Formula, Space group, Theory, Result, experimental value
Ca3ZnMn2N4, P3m1, r2SCAN+rVV10, magnetic moment 0.0 μB per atom, -
BiScO3, R3c, "PBEsol, at 300 K with vibrations", volume at 300 K with vibrations by PBEsol 13.61 Å³ per atom, BiScO3 (C2): volume = 13.73 Å³/atom (diffraction)
thallium barium manganese oxide TlBa2MnO5, No. 46, r2SCAN+U, density 7.28 g/cm³, -
radium tin oxide Ra2SnO4, No. 139, hybrid DFT (HSE06), volume 17 Å³ per atom, -